Simulation summary

Q: What does SevenNet-l3i5 (machine-learned potential) give for Ir4SiGe3 (R3) (remark: without LO-TO splitting)?
A: The highest-frequency Γ mode without LO–TO splitting is 463 cm-1.

Task: estimate the PET-OMAD-S (machine-learned potential) result for TiTaAlC (P-6m2).
Answer: volume 13.8 Å^3/atom

Task: estimate the PBEsol result for GaAl3B2N6 (P3m1) (remark: doubtful: it includes the strain energy of another functional's geometry).
Answer: heat of formation -1.00 eV atom⁻¹

Task: estimate the rSCAN result for cristobalite-type boron phosphate (I-4).
Answer: volume 10.5 Å^3/atom
Experiment gives it a volume of 10.38 Å³/atom (diffraction).

Task: estimate the PBE result for ordered ZrSi0.5Ge0.5 (Pmmm).
Answer: lowest zone-center optical phonon frequency (negative if imaginary) 86.80 cm-1

Q: What does PBEsol give for HfN4TaZr2 (P3m1) (-1% isotropic strain within the (0001) plane)?
A: The theoretical energy gap is 0.00 eV.

Q: What does r²SCAN give for Al5As3GaP3 (P3m1) (-2% isotropic strain within the (0001) plane)?
A: The lowest zone-center optical phonon frequency (negative if imaginary) is 51.09 cm-1, the average ε∞ is 8.082, the direction-averaged n(0) is 2.843 and the ne − no is 0.038.

Q: What does PBE give for defect chalcopyrite mercury indium selenide?
A: The me* is 0.08 m₀.

Task: estimate the r²SCAN result for AlGaNAs (Pm).
Answer: volume 17.6 Å^3/atom

Task: estimate the PBEsol result for ordered In0.5Ga0.5Te (I4/mcm).
Answer: volume 28.4 Å^3/atom

Task: estimate the revPBE result for Ag3Bi2In3 (Pm) (+2% biaxial (001) strain at constant perpendicular cell length).
Answer: D(E) averaged from about 0.2 eV below to about 0.2 eV above EF 0.396 states/eV per atom

Q: What does PBE give for InO6RbZr2 (I-42m) (external pressure of 4 GPa)?
A: The lattice constant a is 5.683 Å, the unit cell dimension c is 8.290 Å, the crystal density is 5.939 g/cm^3, the mean nearest-neighbour distance is 2.185 Å, the smallest first-neighbour distance of rubidium is 2.828 Å and the maximum distance from Rb to its first-shell neighbors is 3.112 Å.

Task: estimate the PBE result for CuPt-ordered GaP0.5As0.5 (remark: doubtful).
Answer: static dielectric constant 15.0

Q: What does r²SCAN give for AlB2-type zirconium diboride (P6/mmm) (uniaxially strained by +1.2% along [11-20])?
A: The D(E) averaged from about 0.2 eV below to about 0.2 eV above EF is 0.102 states/eV per atom, the energy relative to the unstrained structure is 2.440 meV atom⁻¹ and the uniaxial stress σ (positive in tension) is 6.338 GPa.

Q: What does TPSS give for TiTa5Ru6 (P2/m) (at 12 GPa)?
A: The D(E) averaged from about 0.4 eV below to about 0.4 eV above EF is 0.583 states/eV per atom.

Task: estimate the rSCAN result for a free-standing 2D crystal of germanium telluride.
Answer: electron affinity 3.36 eV

Task: estimate the PET-MAD-S 1.6 (machine-learned potential) result for YH2F (P4/mmm) (at 1.5 GPa).
Answer: volume 19.0 Å^3/atom

Task: estimate the PBE result for ordered Ta0.5Nb0.5P2 (Cm) (uniaxially strained by +1.5% along [100]).
Answer: volume 16.2 Å^3/atom

Q: What does PBE give for AuP2Cl (Cmcm) (at 1.5 GPa)?
A: The volume is 20.8 Å^3/atom.

Q: What does r²SCAN give for K2SnGeCl6 (Pm) (-0.75% biaxial strain in the (100) plane)?
A: The lattice constant a is 5.729 Å, the lattice parameter b is 6.923 Å, the unit cell dimension c is 7.785 Å, the crystal density is 2.694 g/cm^3, the mean nearest-neighbour distance is 2.578 Å and the smallest first-neighbour distance of chlorine is 2.318 Å.

Task: estimate the PET-OMat-S+D3(BJ) (machine-learned potential) result for ordered Cd0.5Zn0.5O (P3m1) (uniaxially strained by +1% along [0001]).
Answer: volume 14.3 Å^3/atom

Q: What does r²SCAN+rVV10 give for a free-standing 2D crystal of Bi5SbTe9 (biaxially strained in plane by -1%)?
A: The me* is 0.11 m₀.

Task: estimate the PBEsol result for AlBi2O6Sc (R3).
Answer: crystal density 6.742 g/cm^3, mean nearest-neighbour distance 1.978 Å, lattice constant a 5.244 Å, unit cell dimension c 18.18 Å and mean bond length between the Bi site and its 6 nearest neighbours 2.745 Å

Task: estimate the PBEsol result for ordered Rb0.5Li0.5TaO3 (R32) (external pressure of 20 GPa).
Answer: theoretical energy gap 2.54 eV

Q: What does PBEsol give for FePdPt2 (P4/mmm) (at the lattice parameters of FePdNi2)?
A: The D(E) averaged from about 0.2 eV below to about 0.2 eV above EF is 1.130 states/eV per atom, the spin polarization ratio near the Fermi energy is -40.36 % and the highest spin magnetic moment among all atomic sites is 2.758 μB.

Q: What does PBEsol give for ordered In0.25Al0.75P0.5As0.5 (Pmm2) (external pressure of 0.5 GPa)?
A: The theoretical smallest direct gap is 1.273 eV.

Q: What does PBE give for PbSb2O6-type calcium metaantimonate (remark: without LO-TO splitting)?
A: The highest-frequency Γ mode without LO–TO splitting is 629 cm-1.

Task: estimate the HSE06@PBE result for beta-Ga2O3 (C2/m) (+1.2% biaxial strain in the (001) plane).
Answer: theoretical energy gap 3.83 eV
As measured, unstrained Ga2O3 (C2/m) has a band gap of 4.8 eV.

Task: estimate the TASK result for InN2Y (R-3m) (external pressure of 3 GPa).
Answer: theoretical energy gap 2.90 eV

Q: What does HSE06@PBE give for ordered Ge2.5Si0.5N4 (Pm) (+2.25% axial strain along [010] at fixed cross-section)?
A: The theoretical smallest direct gap is 3.520 eV.

Task: estimate the PBE0 result for O8SiZr3 (Pmmm).
Answer: theoretical smallest direct gap 3.595 eV

Q: What does SevenNet-l3i5 (machine-learned potential) give for CuF4Ga (Cmmm)?
A: The volume is 12.8 Å^3/atom.